{"compound": "Bi2ZnBa2", "space_group": "Ibam, #72", "method": "DFT (PBE)", "E_form [eV per atom]": -0.77}
{"compound": "Na4FeO2Cl3", "space_group": "P2/m", "method": "r2SCAN+U", "E_form [eV per atom]": -1.81}
{"compound": "FeRa4O5", "space_group": "Cmcm, #63", "method": "r2SCAN+U", "E_form [eV per atom]": -2.40}
{"compound": "AuPt3", "space_group": "Pm-3m, #221", "method": "r2SCAN meta-GGA", "E_form [eV per atom]": 0.05}
{"compound": "La2C6Sb", "space_group": "R-3m, #166", "method": "r2SCAN+rVV10", "E_form [eV per atom]": -0.44}
{"compound": "Ga2Ni3Sr", "space_group": "P6/mmm, #191", "method": "r2SCAN meta-GGA", "E_form [eV per atom]": -0.39}
{"compound": "AuKF4", "space_group": "Cc, #9", "method": "r2SCAN meta-GGA", "E_form [eV per atom]": -1.92}
{"compound": "HgSO4", "space_group": "Pmn2_1, #31", "measured": "formation enthalpy = -707.4 kJ/mol (powder, standard thermochemical table)", "method": "DFT (PBE)", "E_form [eV per atom]": -0.99}